First-principles data

Formula  Space group  Case  Functional  Remark  Result  experimental value
Cu4Zn3  I4/mmm  -  r2SCAN  -  density 8.595 g/cm³; mean distance to the nearest neighbour 2.503 Å; lattice constant a 2.951 Å; lattice constant c 19.98 Å; mean distance from the Cu site to its 13 nearest neighbours 2.659 Å  -
ZnGa2GeO6  P-3m1  -  rev-vdW-DF2  -  energy of formation -1.73 eV/atom  -
MnRb2Br4  Fmmm  +2% uniaxial strain along [001]  optPBE-vdW  -  largest spin moment on one atom 4.319 μB  -
Sc4Te3Se  Cmmm  +1.2% uniaxial strain along [100]  SCAN  -  density of states within about 0.2 eV of the Fermi level 0.622 states/eV per atom  -
cadmium metasilicate (CdSiO3)  R-3c  -  BLYP+D3(BJ)  -  volume 9.5 Å³/atom  CdSiO3 (P21/c): volume 12.62 Å³/atom (293 K, diffraction)
Sn4Ru6Pd  P3m1  at 9 GPa  PBEsol  doubtful: the run may have ended in a false, metastable or unconverged electronic or spin state  spin polarisation near the Fermi level -1.31 %  -
ZnAuCo2Ba4  P-6m2  -  PBEsol  -  net moment 0.11 μB/atom  -
MnCuNi2Al4  P4/mmm  -  r2SCAN  -  volume 12.5 Å³/atom  -